DFT results

[SevenNet-l3i5 (machine-learned potential)] Mn2CuSi (space group F-43m): formation energy from the elements = -0.06 eV atom⁻¹
[PET-OMAD-S (machine-learned potential)] Cu6 Se8 Sn1 W1 (space group F-43m, #216): formation energy from the elements = -0.29 eV atom⁻¹
[HSE06 hybrid DFT] Ag3 Sn1 (space group Imm2, #44) (remark: doubtful: it includes the strain energy of another functional's geometry): formation energy from the elements = 0.02 eV atom⁻¹; vs experimental value: Ag3 Sn1 (Pmmn): formation enthalpy -18.8 kJ/mol (extrapolated from measurements at 327 to 427 K, at 298 K, by electromotive force measurements)
[MACE-MPA-0 (machine-learned potential)] Ni2 Pt1 (space group P-3m1, #164): formation energy from the elements = 0.01 eV atom⁻¹
[MACE-MPA-0+D3(BJ) (machine-learned potential)] ZnGeO3 (zinc metagermanate) (space group P21/m, #11): formation energy from the elements = -1.73 eV atom⁻¹
[optB88-vdW] C3H5F5NNb (space group Pna21, #33) (remark: doubtful: it includes the strain energy of another functional's geometry): formation energy from the elements = -1.37 eV atom⁻¹
[MS-PBEl] Ca2 Ir1 O6 Pt1 (space group P-3m1, #164) (remark: doubtful: it includes the strain energy of another functional's geometry): formation energy from the elements = -1.28 eV atom⁻¹
[HSE06 hybrid DFT] Ca1 Mo2 O8 Pb1 (space group I-4, #82): formation energy from the elements = -2.20 eV atom⁻¹
[DFT (PBEsol)] Co2 Ge3 Ti3 W1 (space group Amm2, #38): formation energy from the elements = -0.58 eV atom⁻¹
[r²SCAN-L] Ge2 S1 Sn1 Te2 (space group P-3m1, #164) (remark: doubtful: it includes the strain energy of another functional's geometry): formation energy from the elements = -0.11 eV atom⁻¹
[DFT (PBEsol)] Zn2Hg4SSe5 (space group P3m1): formation energy from the elements = -0.33 eV atom⁻¹
[MACE-MPA-0 (machine-learned potential)] Cd2 Pd1 Y3 (space group P-3m1, #164): formation energy from the elements = -0.50 eV atom⁻¹
[r²SCAN+D3(BJ)] Br2 I1 O1 Ta1 (space group C2/m, #12) (remark: doubtful: it includes the strain energy of another functional's geometry): formation energy from the elements = -1.71 eV atom⁻¹
[HSE06 hybrid DFT] Ag2 Al1 Cl6 Na1 (space group Fm-3m, #225): formation energy from the elements = -1.06 eV atom⁻¹
[r2SCAN meta-GGA] Al5 Ga1 Ni6 (space group Cmmm, #65): formation energy from the elements = -0.63 eV atom⁻¹
[r2SCAN meta-GGA] Na2InGaS4 (space group Amm2): formation energy from the elements = -1.05 eV atom⁻¹